First-principles data

Measurements on Bi2S3 (Pnma) find a bulk modulus of 38.9 GPa (powder, pressure-volume equation of state). GGA-PBEsol gives Bi2S3 (R-3c) a K0 of 55 GPa.

revTPSS gives Sr2CuPdCl8 (Fmmm) (remark: not the ground state) a net magnetization of 0.1 Bohr magnetons per atom.

HSE06 gives RuIr (P4/nmm) a DOS within ~0.2 eV of EF of 0.714 states/eV per atom and a mean Fermi velocity ⟨vF⟩ of 7.807 10⁵ m/s.

r²SCAN gives LaPtSn (P-6m2) (ε_biax = -3.6% in the (11-20) plane, all other strains zero) (remark: without LO-TO splitting) a highest phonon wavenumber at q = 0 (without LO–TO splitting) of 197 cm⁻¹.

HSE06 gives Li3AgBr4 (I-42m) a calculated minimum direct band gap of 4.509 eV.

PET-OMAD-S (machine-learned potential) gives MgBe3S2Te2 (R3m) a formation energy from the elements of -0.6 eV atom⁻¹.

rVV10 predicts that CaThI2Br4 (C2) has an average volume per atom of 38 Å³/atom.

optB88-vdW predicts that Cs2LiRhCl6 (P-3m1) has an isotropic shear modulus μ (Hill approximation) of 10.09 GPa, a Hill-averaged Young's modulus of 25.80 GPa, an elastic stiffness coefficient c11 of 37.26 GPa, an elastic stiffness coefficient c12 of 12.98 GPa and an elastic stiffness coefficient c13 of 7.55 GPa.